crystal, space group, system, experiment, functional, remark, result
MgCdS2, P-4m2, -, -, PBEsol, -, lowest optical phonon at the zone centre (negative if imaginary) 80.95 cm⁻¹; mean lattice thermal conductivity at 300 K 10.92 W/(m K); lattice thermal conductivity across the c axis at 300 K 12.01 W/(m K); lattice thermal conductivity along the c axis at 300 K 8.743 W/(m K); mean lattice thermal conductivity at 300 K with a single isotope of each element 11.24 W/(m K)
cubic CdS, "F-43m, no. 216", at 4 GPa, "CdS (cubic, F-43m) at ambient pressure: density = 4.82 g/cm³; CdS (β (cubic), F-43m) at ambient pressure: a = 5.818 Å", PBEsol, -, lattice constant a 5.715 Å; density 5.142 g/cm³; mean distance to the nearest neighbour 2.474 Å; shortest distance from Cd to its first shell of neighbours 2.474 Å; longest distance from Cd to its first shell of neighbours 2.474 Å; change in volume -5.498 %
face-centered cubic Au, -, at 4 GPa, "Au (Fm-3m) at ambient pressure: volume = 16.88 Å³/atom (293 K, diffraction)", SevenNet-l3i5 (machine-learned potential), -, volume 17.7 Å³/atom
calcite-type ScBO3, "R-3c, no. 167", -, -, PET-OMAD-S (machine-learned potential), without LO-TO splitting, highest zone-center phonon frequency 1205 cm-1
ordered Hg0.5Zn0.5S, "P3m1, no. 156", -, -, PBE+D4, -, volume 22.5 Å³/atom
ordered Sc0.5Ga0.5N, "R-3m, no. 166", -, -, LDA, -, hole mass (harmonic mean over directions) 0.648 m_e
double perovskite Cs2AgInBr6, "Fm-3m, no. 225", -, "optical gap = 2.36 eV (powder, diffuse reflectance)", PBEsol, -, computed band gap 0.00 eV
2H-SnS2, P-3m1, -, -, PBE+D3, -, hole mass (harmonic mean over directions) 0.805 m_e
ZrSnS4, I-4, -, -, GLLB-SC, -, mean electron effective mass 0.66 m_e
Sr2ZnN2 (strontium zinc nitride), "I4/mmm, no. 139", +0.75% biaxial strain in the (001) plane, -, PBEsol, doubtful, hole mass (harmonic mean over directions) 0.763 m_e
SrGaGeH, P3m1, -, -, PBEsol, -, elastic constant C33 65.31 GPa; elastic constant C44 42.19 GPa; Poisson's ratio (Hill average) 0.180; longitudinal speed of sound in a polycrystal 4.591 km/s; transverse speed of sound in a polycrystal 2.869 km/s; elastic Debye temperature 355.4 K
RhNiAl2 intermetallic, "P4/mmm, no. 123", -, -, PBEsol, -, elastic constant C13 161.8 GPa; elastic constant C33 245.4 GPa; elastic constant C44 123.1 GPa; Drude plasma energy (mean over directions) 5.331 eV; Drude plasma energy (in the basal plane) 5.375 eV; Drude plasma energy (along c) 5.241 eV
2H-SiC, "P6_3mc, no. 186", -2.25% biaxial strain in the (10-10) plane, "SiC (4H, P63mc): thermal conductivity = 4.9 W/(cm K) (very high purity, lightly n-type); unstrained SiC (4H, P63mc): thermal conductivity = 345 W/(m K) (single crystal, along c, 300 K, semi-insulating); unstrained SiC (6H, P63mc): thermal conductivity = 490 W/(m K) (single crystal, in the basal plane, 300 K, high purity)", PBEsol, -, lowest optical phonon at the zone centre (negative if imaginary) 248.4 cm⁻¹; mean lattice thermal conductivity at 300 K 648.8 W/(m K); lattice thermal conductivity across the c axis at 300 K 669.7 W/(m K); lattice thermal conductivity along the c axis at 300 K 607.1 W/(m K); mean lattice thermal conductivity at 300 K with a single isotope of each element 746.9 W/(m K)
CaBe2P2 (calcium beryllium phosphide), "P-3m1, no. 164", on the lattice of CaBe2As2, -, WC, -, hole mass (harmonic mean over directions) 0.279 m_e
body-centered cubic Rb, -, +1.6% biaxial strain in the (001) plane, "unstrained Rb (Im-3m): volume = 88.23 Å³/atom (77 K, diffraction)", LDA, "doubtful: the k-mesh, or the interpolation on it, may be too coarse", volume 77.5 Å³/atom
L12 Pd3Au, -, -, -, PET-OMAD-S (machine-learned potential), -, shear modulus (Hill average) 39.98 GPa; Young's modulus (Hill average) 111.4 GPa; highest zone-centre vibration of the computed cell 209.1 cm⁻¹; energy of mixing from Pd and Au in the Fm-3m structure -50.94 meV/atom; Poisson's ratio (Hill average) 0.393; longitudinal speed of sound in a polycrystal 3.996 km/s